First-principles data

compound	space group	case	lab value	theory	result
Zr3AlC2 MAX phase	No. 194	tin substitutional on zirconium (Sn_Zr) (6-fold site), sublattice concentration 1/18	-	r²SCAN+SOC	D(E) averaged from about 0.4 eV below to about 0.4 eV above EF 0.277 states/eV per atom
MnCo2Ge	Fm-3m	-	ordered moment 3.25 μB (for Mn, XMCD)	MS-PBEl	D(E) averaged from about 0.4 eV below to about 0.4 eV above EF 0.342 states/eV per atom; spin polarization around the Fermi energy 86.72 %; largest local spin magnetic moment μ_spin 3.134 Bohr magnetons